trigonal Sn4GeSi3 (P3m1) by rSCAN (remark: doubtful: it includes the strain energy of another functional's geometry) -> formation energy 0.24 eV per atom
Cs2KVF6 (Fm-3m) by r2SCAN meta-GGA -> volume 18.4 Å³ per atom [measured: volume 18.51 Å³/atom (diffraction)]